Calculated properties

CHGNet 0.3.0 (machine-learned potential) gives chalcopyrite silver selenogallate ((001) in-plane biaxial strain of -3.6%) (remark: without LO-TO splitting) a highest phonon wavenumber at q = 0 (without LO–TO splitting) of 196 1/cm. When unstrained AgGaSe2 (I-42d) is measured, the highest zone-centre phonon is 252.1 cm⁻¹ (polarised infrared spectroscopy).